Computed values

Within PBE, Ag2ZnSiS4 in I-42m is found to have a directional harmonic mean hole mass ⟨1/mh*⟩⁻¹ of 1.077 m_0. tetragonal Cd₂SSe in P4̄m2 (+3% (001) biaxial strain) was studied in PBEsol (remark: without LO-TO splitting), where its highest Γ-point phonon frequency equals 249 cm-1. Within RPBE, trigonal lithium hexafluorozirconate in P3̄1m (-1% (0001) biaxial strain) (remark: doubtful) is found to have a directional harmonic mean hole mass ⟨1/mh*⟩⁻¹ of 4.238 m_0. Within SevenNet-0 (machine-learned potential), monoclinic HfZr₂TiSi₈ in Cm (remark: without LO-TO splitting) is found to have a highest Γ-point phonon frequency of 396 cm-1. Measurements on MnI2 (hexagonal, P-3m1) at ambient pressure find a = 4.168, c = 6.834 Å and a density of 5.04 g/cm³ (298 K). CdI2-type manganese(II) iodide (at p = 2 GPa) was studied in rev-vdW-DF2 (remark: not the ground state), where its lattice constant a equals 4.023 angstrom, its lattice constant c equals 6.498 angstrom, its ρ_calc equals 5.630 g/cm^3, its mean distance to the closest neighbouring atom equals 2.854 angstrom, its shortest bond length from I to its first coordination sphere equals 2.854 angstrom and its first-shell I bond distance (max.) equals 2.854 angstrom. Within PBEsol, an isolated sheet of PbSn₃O₄ (uniaxial strain εxx = -1.2%, x ∥ shortest lattice vector) is found to have a computed energy gap of 2.6 eV. HfPdSe4 in P2/m was studied in r2SCAN+rVV10, where its average distance from the Se site to its 3 nearest neighbors equals 2.606 angstrom. alpha-silicon nitride (-1% (0001) biaxial strain) was studied in GFN1-xTB (tight binding), where its energy difference ΔE with respect to the unstrained lattice equals 2.527 meV/atom and its mean in-plane stress σ∥ (positive = tensile) equals -3.523 GPa. Within MACE-MPA-0 (machine-learned potential), trigonal CdHg₅Te₆ in P31m is found to have a bulk modulus K of 34 GPa. Within PBE+D3(BJ), rhombohedral indium sulfide in R3̄m (+0.75% (0001) biaxial strain) is found to have an out-of-plane strain ε⊥ for the (0001) orientation of -0.666 %. tetragonal Sr₃Ti₂SnO₉ in P4/mmm (ε_[001] = -0.8%, uniaxial) was studied in rigid-ion Morse (force field), where its energy difference ΔE with respect to the unstrained lattice equals 0.523 meV/atom and its longitudinal stress in uniaxial tension (+) or compression (−) equals -1.692 GPa. Within PET-MAD-S 1.6 (machine-learned potential), rhombohedral BST50 in R3m (-1% (0001) biaxial strain) is found to have a volume of 12 A^3/atom. orthorhombic NiVO₃F₂ in Cmcm was studied in r2SCAN, where its magnetic moment per atom equals 0.4 Bohr magnetons per atom. Experimentally, unstrained SiO2 (quartz, P3121) has a = 4.9, c = 5.39 Å. Experimentally, unstrained SiO2 (α-quartz, P3221) has a density of 2.648 g/cm³ (calculated from cell). Within PBE, low quartz (silica) (ε_[0001] = -3.6%, uniaxial) is found to have a lattice constant a of 5.053 angstrom, a lattice constant c of 5.319 angstrom, a ρ_calc of 2.545 g/cm^3, a mean distance to the closest neighbouring atom of 1.625 angstrom, a shortest bond length from Si to its first coordination sphere of 1.625 angstrom and a first-shell Si bond distance (max.) of 1.628 angstrom. Within PBE, tetragonal Ni₂SO in P4/mmm (remark: doubtful) is found to have a C13 of 93.59 GPa, a C33 of 326.8 GPa, a C44 of 23.78 GPa, a Poisson's ratio (Hill) of 0.372, a speed of sound (longitudinal, polycrystalline) of 6.058 km s⁻¹ and a shear sound speed (polycrystalline) of 2.731 km s⁻¹. Within PBEsol, hexagonal TiCo₆Ge₆ in P6/mmm (-4.5% (0001) biaxial strain) is found to have a lattice constant a of 4.738 angstrom, a lattice constant c of 7.847 angstrom, a ρ_calc of 9.113 g/cm^3, a mean distance to the closest neighbouring atom of 2.409 angstrom, a shortest bond length from Co to its first coordination sphere of 2.369 angstrom and a first-shell Co bond distance (max.) of 2.462 angstrom. monoclinic SnSiO₄ in P2₁ (at p = 4.5 GPa) was studied in PBE, where its volume equals 13 A^3/atom. An isolated sheet of antimony telluride was studied in PBE, where its mean in-plane stiffness (2D Young's modulus) equals 55.94 N/m. tetragonal HfVNiSi₂ in I4̄m2 was studied in PBE (remark: doubtful: it includes the strain energy of another functional's geometry), where its formation enthalpy equals -0.5 eV/atom. Within LDA, a sheet of CdGeSe3 is found to have a DOS within ~0.2 eV of EF of 0.442 states/eV per atom. Pb2ZrSnO6 in R3m was studied in PBEsol+U (remark: doubtful), where its directional harmonic mean hole mass ⟨1/mh*⟩⁻¹ equals 0.969 m_0. orthorhombic IrAgCuIn in Pmmm was studied in vdW-DF-cx, where its lowest Γ-point phonon frequency excluding acoustic modes (imaginary reported as negative) equals 107.8 cm-1. Within PBE, tetragonal Sn₃C₂Ge in I4̄m2 (+1.5% [110] uniaxial strain, lateral dimensions fixed) is found to have an energy difference ΔE with respect to the unstrained lattice of 1.639 meV/atom and a longitudinal stress in uniaxial tension (+) or compression (−) of 2.000 GPa. tetragonal bismuth titanate (Fmmm input geometry) was studied in PBE, where its structural energy difference relative to the I4/mmm form equals 0.00 meV/atom. Experimentally, NbN (Fm-3m) has a bulk modulus of 319 GPa (on a polycrystal). Within LDA, δ-niobium nitride is found to have a bulk modulus K of 344 GPa. An isolated sheet of Sc₂Ge₂Se₅ (both in-plane lattice constants changed by -1%) was studied in r2SCAN+rVV10, where its electron affinity equals 4.7 eV. Within r2SCAN, In6P5N in P31m is found to have a ρ_calc of 5.006 g/cm^3, a mean distance to the closest neighbouring atom of 2.392 angstrom, a lattice constant a of 7.028 angstrom, a lattice constant c of 6.651 angstrom and an average distance from the P site to its 4 nearest neighbors of 2.553 angstrom. Within WC, orthorhombic VMoGeSi₃ in Amm2 is found to have a DOS within ~0.2 eV of EF of 0.369 states/eV per atom. trigonal CdHgSeTe in P3m1 was studied in PBE (remark: doubtful), where its C44 equals 10.71 GPa, its Poisson's ratio (Hill) equals 0.359, its speed of sound (longitudinal, polycrystalline) equals 2.898 km s⁻¹, its shear sound speed (polycrystalline) equals 1.358 km s⁻¹ and its Debye temperature (elastic) equals 140.7 K. orthorhombic VNbO₄ in Cmmm (spins antiparallel between neighbouring (110) planes) was studied in PBEsol, where its volume equals 11 A^3/atom. Within PBE, Hf3ZrO8 in Amm2 (+1% uniaxial strain along [001], other dimensions held) is found to have an energy difference ΔE with respect to the unstrained lattice of 0.742 meV/atom and a longitudinal stress in uniaxial tension (+) or compression (−) of 2.529 GPa. HfGeO4 in C2/m was studied in PBEsol, where its Debye temperature (elastic) equals 318.3 K.